Crystal	Space group	Case	Theory	Result	observed
RuPdGe$_2$	Pmn2$_1$	+0.75% biaxial strain in the (100) plane	PBE	strain energy E$_s$ 1.505 meV/atom; average in-plane stress (tensile positive) 2.071 GPa	-
AgCrO2	R-3m	on the lattice of NaCrO2	r²SCAN	total magnetic moment per atom 0.75 μB/atom	-
NiSb2	Pnnm	-	r²SCAN	mean density of states in a window of roughly ±0.2 eV centred on E$_F$ 0.386 states/eV per atom	-
lanthanum lutetium oxide	P-3m1	at 1.5 GPa	PBE0@PBE	calculated band gap E$_g$ 6.15 eV	LaLuO3 (Pnma): optical gap = 5.6 eV (at an unstated temperature, on a single crystal)